Compound	Symmetry	Case	lab value	Theory	Remark	Result
GaInSbCl	P3m1	-	-	rev-vdW-DF2	-	V/N 30.0 Å³/atom
MnZnO3	R-3	-	-	PBE+U	-	net magnetization 0.60 μ_B/atom
GeS	Cmcm	-	GeS (Pnma): volume = 20.54 Å³/atom (diffraction)	rev-vdW-DF2	-	V/N 20.2 Å³/atom
Zn3CdS2Se2	P3m1	-1.2% (0001) biaxial strain	-	SevenNet-l3i5 (machine-learned potential)	-	V/N 23.0 Å³/atom
MnVZr	Imma	uniaxial [010] strain of -0.75%	-	DFT-PBE	-	electronic DOS in a window of about ±0.2 eV centered on the Fermi energy 0.847 states/eV per atom; E(ε) − E(0) 0.401 meV atom⁻¹; uniaxial stress (+ tensile, − compressive) -1.066 GPa
InAl3P2Sb2	Pm	-	-	MACE-MPA-0 (machine-learned potential)	without LO-TO splitting	top zone-centre optical mode 384 cm^-1
InTaS2	P-6m2	-	-	DFT-r2SCAN	doubtful: it includes the strain energy of another functional's geometry	heat of formation -1.03 eV atom⁻¹
Hf2SrBaO6	Fm-3m	-3.6% (001) biaxial strain	-	MACE-MPA-0+D3(BJ) (machine-learned potential)	-	E(ε) − E(0) 49.17 meV atom⁻¹; average in-plane stress (tensile positive) -16.62 GPa
ordered Sn0.25Si0.75O2	C2/m	-	-	GW (G0W0 from PBE)	-	calculated band gap E_g 5.85 eV
TiHfAs2Br2	-	2D slab, biaxially strained in plane by +4%	-	DFT-PBE	doubtful	ionisation energy 5.51 eV
Pb5OS4	I4/mmm	-	-	MACE-MPA-0 (machine-learned potential)	-	K_0 48 GPa
ScSbS3	-	2D slab	-	DFT-PBE	-	ionisation energy 6.04 eV
TiZrCa2O6	Pmm2	-	-	SevenNet-l3i5 (machine-learned potential)	-	V/N 14.0 Å³/atom
Ga2Ag2Se3Te	P3m1	-	-	PBE+D3	doubtful: it includes the strain energy of another functional's geometry	heat of formation -0.09 eV atom⁻¹
B2 ErMg	-	-	-	DFT-r2SCAN	-	calculated band gap E_g 0.00 eV
Cs3Bi7Se12	Cm	+2% uniaxial strain along [100]	-	DFT-r2SCAN	-	electron effective mass m* 0.23 m_e